Computed values

Q: What does DFT (PBEsol) give for In2ZnHfN4 (Pm) (remark: doubtful)?
A: The mean clamped-ion dielectric constant is 7.496 and the long-wavelength refractive index n∞ averaged over polarisation directions is 2.738.

Task: estimate the r2SCAN+D3(BJ) result for Al2O6TiZn (R3).
Answer: mean clamped-ion dielectric constant 4.249, long-wavelength refractive index n∞ averaged over polarisation directions 2.061 and birefringence n∥ − n⊥ relative to the optic axis -0.088

Q: What does DFT (PBEsol) give for BaPb3S2Se4Sr2 (C2)?
A: The mean clamped-ion dielectric constant is 8.272 and the long-wavelength refractive index n∞ averaged over polarisation directions is 2.876.

Task: estimate the DFT (PBEsol) result for Ba2CdWO6 (I4/m).
Answer: mean clamped-ion dielectric constant 4.925, long-wavelength refractive index n∞ averaged over polarisation directions 2.219 and birefringence n∥ − n⊥ relative to the optic axis 0.011

Q: What does DFT (r2SCAN) give for CdIn2SSe2Te (P1)?
A: The mean clamped-ion dielectric constant is 6.707 and the long-wavelength refractive index n∞ averaged over polarisation directions is 2.590.

Q: What does DFT (r2SCAN) give for AgCl7Cs2 (I4/mmm) (ε = +2.4% along [001], all other strain components zero) (remark: doubtful)?
A: The mean clamped-ion dielectric constant is 4.519 and the long-wavelength refractive index n∞ averaged over polarisation directions is 2.126.

Task: estimate the DFT (PBEsol) result for AcInTe2 (P21/m).
Answer: mean clamped-ion dielectric constant 14.52 and long-wavelength refractive index n∞ averaged over polarisation directions 3.810

Task: estimate the DFT (PBEsol) result for NO2SbSr (Ima2) (remark: doubtful).
Answer: mean clamped-ion dielectric constant 7.337 and long-wavelength refractive index n∞ averaged over polarisation directions 2.709

Task: estimate the DFT (PBEsol) result for Ca4GeTe5 (I4/mmm) (remark: doubtful).
Answer: mean clamped-ion dielectric constant 12.50 and long-wavelength refractive index n∞ averaged over polarisation directions 3.535

Task: estimate the DFT (PBEsol) result for Ga2Y2BN5 (Imm2) (remark: doubtful).
Answer: mean clamped-ion dielectric constant 7.559 and long-wavelength refractive index n∞ averaged over polarisation directions 2.749

Task: estimate the N12 result for Ba4SeTe3 (Cmmm) (+1.6% biaxial strain in the (001) plane, other dimensions held).
Answer: mean clamped-ion dielectric constant 5.668 and long-wavelength refractive index n∞ averaged over polarisation directions 2.381

Task: estimate the DFT (PBEsol) result for Al3GaP2Sb2 (P-4m2) (uniaxially strained by +1% along [001]) (remark: doubtful).
Answer: mean clamped-ion dielectric constant 11.40 and long-wavelength refractive index n∞ averaged over polarisation directions 3.376

Q: What does DFT (PBEsol) give for LaScSe3 (Pnma) (remark: doubtful)?
A: The mean clamped-ion dielectric constant is 10.10 and the long-wavelength refractive index n∞ averaged over polarisation directions is 3.179.

Task: estimate the DFT (r2SCAN) result for Mg3S8Si2Zn (R-3m).
Answer: mean clamped-ion dielectric constant 5.797 and long-wavelength refractive index n∞ averaged over polarisation directions 2.408

Q: What does DFT (PBEsol) give for Cs2F6Hf (Fm-3m)?
A: The mean clamped-ion dielectric constant is 2.151, the long-wavelength refractive index n∞ averaged over polarisation directions is 1.467, the birefringence n∥ − n⊥ relative to the optic axis is 0.000 and the frequency of the lowest Γ-point optical mode (negative values denote imaginary frequencies) is 14.83 cm⁻¹.

Q: What does DFT (PBEsol) give for O3PbSi (Pm-3m) ((001)-plane biaxial strain: -1.5%)?
A: The mean clamped-ion dielectric constant is 6.046, the long-wavelength refractive index n∞ averaged over polarisation directions is 2.459 and the birefringence n∥ − n⊥ relative to the optic axis is -0.017.
Experiment gives unstrained O3PbSi (alamosite, P2/c) a size of the birefringence of 0.021 (single crystal, at 589 nm). Experiment gives unstrained O3PbSi (monoclinic) a refractive index of 1.961 (at 589 nm, single value).

Q: What does DFT (r2SCAN) give for Ba3Mg2P4Sr (Cm)?
A: The mean clamped-ion dielectric constant is 7.335 and the long-wavelength refractive index n∞ averaged over polarisation directions is 2.708.

Q: What does DFT (LDA) give for F6RbTa (Fm-3m)?
A: The mean clamped-ion dielectric constant is 1.709, the long-wavelength refractive index n∞ averaged over polarisation directions is 1.307 and the birefringence n∥ − n⊥ relative to the optic axis is 0.000.

Q: What does DFT (PBEsol) give for Bi2In2SO5 (P1)?
A: The mean clamped-ion dielectric constant is 7.073 and the long-wavelength refractive index n∞ averaged over polarisation directions is 2.659.

Q: What does r2SCAN+D3(BJ) give for LuSeF (P4/nmm)?
A: The mean clamped-ion dielectric constant is 6.266 and the long-wavelength refractive index n∞ averaged over polarisation directions is 2.503.

Q: What does DFT (PBEsol) give for AlGaO3SZn (P1)?
A: The mean clamped-ion dielectric constant is 4.107 and the long-wavelength refractive index n∞ averaged over polarisation directions is 2.027.

Task: estimate the DFT (PBEsol) result for Cd2Mg2STe3 (Cm) ((001)-plane biaxial strain: -1.2%) (remark: doubtful).
Answer: mean clamped-ion dielectric constant 6.636 and long-wavelength refractive index n∞ averaged over polarisation directions 2.576

Q: What does HLE16 give for MgO (P3m1)?
A: The mean clamped-ion dielectric constant is 2.458, the long-wavelength refractive index n∞ averaged over polarisation directions is 1.568 and the birefringence n∥ − n⊥ relative to the optic axis is 0.009.
Experiment gives MgO (fcc, Fm-3m) a refractive index of 1.736 (at 589 nm). Experiment gives MgO (phase not stated) an electronic permittivity of 2.95 (square of refractive index, labelled sodium D line).

Task: estimate the AM05 result for BeTe (P42/mnm).
Answer: mean clamped-ion dielectric constant 7.033, long-wavelength refractive index n∞ averaged over polarisation directions 2.652 and birefringence n∥ − n⊥ relative to the optic axis -0.048
As measured, BeTe (F-43m) has an electronic permittivity of 6.9 and a refractive index of 2.65 (at 589 nm).